Calculated properties

formula, symmetry, case, theory, remark, result, expt.
monoclinic SnGe2Te3, Cm, "(010)-oriented surface, t_film = 8.6 Å", HSE06, -, IP 5.04 eV, -
monoclinic InAlGa2S6, Cm, "(010)-oriented surface, t_film = 3.7 Å", PW91, doubtful: it includes the strain energy of another functional's geometry, surface energy per unit area 0.37 J/m², -
rhombohedral AlCu, R-3m, "(11-20)-oriented surface, t_film = 8.3 Å", PBE, -, average nearest-neighbor distance ⟨d_NN⟩ 2.569 Å; film thickness (nucleus to nucleus) 7.108 Å; minimum nearest-neighbour distance 2.489 Å, -
tetragonal TiCrN2, P4/mmm, "nickel-for-chromium substitution, substituted fraction x = 1/8", r2SCAN, -, "lattice parameter a 2.979 Å; lattice parameter c 4.181 Å; ⟨d_NN⟩ (dopant site, 6-fold coordination) 2.132 Å; ΔV_atom/V_atom 0.028 %", -
rock salt ZrN, -, -, r2SCAN, -, atomic volume 12.1 Å3/atom, volume = 11.99 Å³/atom (diffraction)
tetragonal Hf3Ge2, P4/mbm, "(100)-oriented surface, t_film = 3.6 Å", MS2, -, WF 3.98 eV, -
cubic TaWMo2, Fm-3m, "(110)-oriented surface, t_film = 9.1 Å", PBEsol, -, WF 4.68 eV, -
wurtzite ZnSe, -, "(11-20)-oriented surface, t_film = 8.0 Å", r2SCAN, -, surface energy per unit area 0.37 J/m², "ZnSe (F-43m): surface energy = 0.6 J/m² ((110) face, fracture energy, fracture experiments)"
ScSbSe2Te, R3m, -, PET-OMAD-S+D3(BJ) (machine-learned potential), -, atomic volume 24.6 Å3/atom, -
triclinic Al2B12CN13, P1, near pair, rVV10, -, theoretical max. energy gap near E_F 1.948 eV; theoretical energy separation between the highest filled and lowest empty states 1.423 eV, -
BePdF6, R-3, "Pt substituting for Pd, 1 in 4", PBE0, -, theoretical max. energy gap near E_F 3.673 eV; theoretical energy separation between the highest filled and lowest empty states 3.673 eV, -
Cs2ClBr, R-3m, "(10-10) surface, 5.9 Å film", r²SCAN+SOC, doubtful: it includes the strain energy of another functional's geometry, surface energy per unit area 0.17 J/m², -